Calculated properties

formula; space group; system; theory; remark; result; observed
chalcopyrite-type CuPN2; -; Te_Cu, substituted fraction x = 1/8; PBEsol; doubtful; calculated largest gap near EF 0.515 eV; -
Zn3Mo2O9; P21/m; As substituting for Mo (site 2 of 2), 1 in 4; r²SCAN; -; "calculated largest gap near EF 3.165 eV; calculated HOMO-LUMO energy gap ΔEHL 0.000 eV"; -
ScBr3; -; O substituting for Br in a sheet, 1 in 24; HSE06; -; "calculated largest gap near EF 4.305 eV; calculated HOMO-LUMO energy gap ΔEHL 0.000 eV"; -
cubic Sc2O3; -; W_Sc (site 1 of 2), substituted fraction x = 1/16; HSE12s; -; "calculated largest gap near EF 3.232 eV; calculated HOMO-LUMO energy gap ΔEHL 2.618 eV; net magnetic moment of the simulation cell (spin only) 3 μ_B; maximum site-projected spin moment 1.724 μ_B"; undoped Sc2O3 (Ia-3): band gap 5.7 eV
barium vanadium oxide (BaV3O8); No. 11; S_O (site 3 of 6), substituted fraction x = 1/32; LDA; -; "calculated largest gap near EF 1.234 eV; calculated HOMO-LUMO energy gap ΔEHL 0.042 eV"; -
La4N2O3; No. 12; O_i^×, periodic cell with 45 atoms; HISS; -; "calculated largest gap near EF 3.020 eV; calculated HOMO-LUMO energy gap ΔEHL 3.020 eV"; -
Sn3S4Se2; -; As_Se in a sheet, dopant: As, 25%; HSE06; doubtful; calculated largest gap near EF 0.925 eV; -
barium scandium tantalum oxide (Ba2ScTaO6); No. 38; Sc_Ba^×, periodic cell with 30 atoms; HSE06; -; "calculated largest gap near EF 3.236 eV; calculated HOMO-LUMO energy gap ΔEHL 0.000 eV"; undoped Ba2ScTaO6 (Fm-3m): band gap 4.66 eV (powder, diffuse reflectance)
Zn5CdS2Se4; No. 1; Ag_Zn (site 5 of 5), substituted fraction x = 1/10; DD-RSH-CAM; -; "calculated largest gap near EF 2.229 eV; calculated HOMO-LUMO energy gap ΔEHL 0.000 eV"; -
Hg3Zn4Te7; P1; -; HSE06; -; "calculated largest gap near EF 1.030 eV; calculated HOMO-LUMO energy gap ΔEHL 1.030 eV"; -
lanthanum silver tin sulfide (La3AgSnS7); No. 173; -; DD-PBE0; -; "calculated largest gap near EF 3.013 eV; calculated HOMO-LUMO energy gap ΔEHL 3.013 eV"; -
orthorhombic MgSiN2; No. 33; Sb_Mg, dopant: Sb, 12.5%; HSE06; -; "calculated largest gap near EF 1.206 eV; calculated HOMO-LUMO energy gap ΔEHL 1.190 eV; net magnetic moment of the simulation cell (spin only) 1 μ_B; maximum site-projected spin moment 0.209 μ_B"; undoped MgSiN2 (wurtzite-type superstructure, orthorhombic, Pna21): band gap 5.6 eV (powder, X-ray absorption and emission spectroscopy)
Zn8SeTe7; No. 25; Al_Zn (site 5 of 6), substituted fraction x = 1/16; HSE06; -; "calculated largest gap near EF 1.934 eV; calculated HOMO-LUMO energy gap ΔEHL 0.000 eV"; -
β-SeO2; -; Cr_Se (site 2 of 2), substituted fraction x = 1/8; GW (G0W0@r²SCAN); -; "calculated largest gap near EF 3.767 eV; calculated HOMO-LUMO energy gap ΔEHL 3.767 eV"; -
TaCsP2O8; No. 12; N_O (site 2 of 3), substituted fraction x = 1/24; LDA; doubtful; calculated largest gap near EF 1.709 eV; -
gallium tantalum oxide (GaTaO4); No. 30; V_Ta^×, periodic cell with 24 atoms; r²SCAN; -; "calculated largest gap near EF 2.277 eV; calculated HOMO-LUMO energy gap ΔEHL 0.000 eV"; undoped GaTaO4 (P2/c): band gap 4.61 eV (powder, diffuse reflectance)
ZrSrGe2O7; No. 5; -; BLYP; -; "calculated largest gap near EF 4.132 eV; calculated HOMO-LUMO energy gap ΔEHL 4.132 eV"; -
In5ScCN5; No. 1; closely spaced dopants; r²SCAN; -; "calculated largest gap near EF 0.447 eV; calculated HOMO-LUMO energy gap ΔEHL 0.447 eV"; -
vanadium oxide (V2O5); No. 2; Lu_V (5-fold site), substituted fraction x = 1/8; HSE06; doubtful; calculated largest gap near EF 1.606 eV; undoped V2O5 (orthorhombic alpha-V2O5, Pmmn): optical gap 2.47 eV (powder, UV-Vis absorption)
Ga4In4Se7Te; No. 6; Hg_In (site 1 of 4), substituted fraction x = 1/8; HSE06+D3(BJ); -; "calculated largest gap near EF 0.876 eV; calculated HOMO-LUMO energy gap ΔEHL 0.000 eV"; -
GeAs2Te4; No. 166; -; HSE06; -; "calculated largest gap near EF 0.473 eV; calculated HOMO-LUMO energy gap ΔEHL 0.473 eV"; -
VP2O7; No. 1; S_O (site 2 of 4), substituted fraction x = 1/28; DSH; -; "calculated largest gap near EF 6.389 eV; calculated HOMO-LUMO energy gap ΔEHL 6.389 eV; net magnetic moment of the simulation cell (spin only) 4 μ_B; maximum site-projected spin moment 0.859 μ_B"; -
vanadium tantalum oxide (VTaO4); No. 109; -; LC-ωPBE; -; "calculated largest gap near EF 8.558 eV; calculated HOMO-LUMO energy gap ΔEHL 8.558 eV; maximum site-projected spin moment 1.649 μ_B"; -
vanadium cadmium iodide (VCdI4); -; v_Cd^× in a sheet, periodic cell with 36 atoms; HSEsol; -; "calculated largest gap near EF 0.817 eV; net magnetic moment of the simulation cell (spin only) 16 μ_B; maximum site-projected spin moment 2.816 μ_B"; -